First-principles data

1. HfTi3O8 (Cmmm), -1.5% biaxial strain in the (100) plane: PBEsol calculated band gap 2.00 eV
2. Ta₂S₅ (tantalum sulfide) (I4/mmm): PBE calculated band gap 0.00 eV
3. InB₅N₄As₂ (Cm): rev-vdW-DF2 calculated band gap 0.00 eV
4. La2PtSiO6 (R-3): r²SCAN+rVV10 calculated band gap 0.00 eV
5. BaTl₂ intermetallic (P6₃/mmc), ε_biax = +1% in the (0001) plane: LDA calculated band gap 0.00 eV
6. ordered Hf₀.₅Zr₀.₅O₂ (Cmmm): PBE calculated band gap 3.75 eV
7. Zn₂InAl₃O₈ (zinc indium aluminum oxide) (Cm), ε_biax = -4.5% in the (010) plane, all other strains zero: r²SCAN calculated band gap 3.06 eV
8. monoclinic zirconium dioxide: PBE0@PBE calculated band gap 6.31 eV [experiment: band gap = 5.83 eV (monoclinic, direct)]
9. sulvanite-type copper niobium sulfide (P4̄3m): PBE0 calculated band gap 3.42 eV
10. Cu₂SiO₄ (I4₁/amd), ε_biax = +1.6% in the (001) plane: PBE calculated band gap 0.00 eV
11. AlIn₃Sb₂Bi₂ (Fmm2), uniaxial strain ∥ [010]: -2%: PBEsol calculated band gap 0.00 eV
12. GaAlBi2 (P-4m2), +3% shear strain between [100] and [001]: PBE calculated band gap 0.00 eV
13. GeSb₂Se₄ (R3̄m), ε_biax = +1.5% in the (0001) plane, all other strains zero: PBEsol calculated band gap 0.00 eV
14. B1 cesium chloride, uniaxial strain ∥ [110]: -1%: HSE06 calculated band gap 6.27 eV [experiment: unstrained CsCl (Pm-3m): band gap = 8.3 eV]
15. phosphorus (Cmce), pressure: 1 GPa: r²SCAN+D3(BJ) (remark: doubtful: it relaxed to a cell whose proportions differ from the given one's by over 8%) calculated band gap 0.00 eV [experiment: P (black phosphorus (orthorhombic), Cmce) at ambient pressure: band gap = 0.33 eV (4.4 K, scanning tunneling spectroscopy)]
16. Na3ClI2 (P-3m1), +3% biaxial strain in the (0001) plane, other dimensions held: GW (G₀W₀@LDA) calculated band gap 5.23 eV